Calculated properties

With DFT-PBEsol, we obtain for Ba2ZrTiO6 in P4/mmm, #123 (-2.4% equibiaxial strain in (001)) a mean in-plane stress, positive in tension of -9.902 GPa.
With DFT-PBE, we obtain for WMo3N2 in Imm2, #44 a formation energy of -0.3 eV per atom.
With DFT-r2SCAN, we obtain for ZrTiN2 in C2/m, #12 a shortest distance from Ti to its first shell of neighbours of 2.125 Å and a longest distance from Ti to its first shell of neighbours of 2.231 Å.
With WC, we obtain for Au3Ag2In2Sb3 in Pm a calculated band gap of 0.0 eV.
Calculations on rock-salt SmO (at a pressure of 12 GPa) with DFT-PBE yield a volume of 15 Å³ per atom. Experiment gives SmO (Fm-3m) at ambient pressure a volume of 15.52 Å³/atom (diffraction).
Calculations on Se in Pm-3m, #221 with DFT (LDA) yield a density of states within about 0.2 eV of the Fermi level of 0.466 states/eV per atom and a mean Fermi velocity of 16.66 10⁵ m/s.
With DFT-PBE, we obtain for NbWMoSi6 in Fmm2, #42 (+1.2% equibiaxial strain in (001)) a volume of 14 Å³ per atom.
Calculations on TiFePt3Ni3 in P-4m2, #115 with DFT-PBE yield a formation energy of -0.5 eV per atom.
Calculations on RbSr3AsSe2 in P4/mmm, #123 (-3% equibiaxial strain in (001)) with AM05 yield a density of states within about 0.2 eV of the Fermi level of 0.231 states/eV per atom, an energy relative to the unstrained cell of 16.09 meV/atom and a mean in-plane stress, positive in tension of -2.505 GPa.
With DFT-PBE, we obtain for NiSnNb2O8 in C2/m, #12 (-1% equibiaxial strain in (001)) (remark: doubtful) a hole mass (harmonic mean over directions) of 7.180 m_e.
Calculations on PbCdSSe in P-6m2, #187 (at a pressure of 1.5 GPa) with DFT (LDA) yield a calculated band gap of 0.0 eV.
With PET-OMat-S (machine-learned potential), we obtain for Zn2STe in P-4m2, #115 (remark: without LO-TO splitting) a highest zone-center phonon frequency of 247 cm⁻¹.
With SCAN, we obtain for V13Cu3 in P4/mmm, #123 a calculated band gap of 0.0 eV.
Calculations on a two-dimensional structure of SnO (uniaxial ε = -1.5% along the shortest lattice translation) with DFT-r2SCAN yield a mean distance to the nearest neighbour of 2.217 Å, a height between the outermost atoms of 2.354 Å, a shortest distance from O to its first shell of neighbours of 2.217 Å, a longest distance from O to its first shell of neighbours of 2.234 Å and a transverse strain in the plane of 1.483 %.
Calculations on cubic LaAlO3 (+3% axial strain in the [110] direction) with WC yield a calculated band gap of 3.1 eV. Measurements on unstrained LaAlO3 (perovskite, R-3c) find a band gap of 5.6 eV.
With MACE-MPA-0 (machine-learned potential), we obtain for LaTiO2S in P4/mmm (remark: without LO-TO splitting) a highest zone-center phonon frequency of 380 cm⁻¹.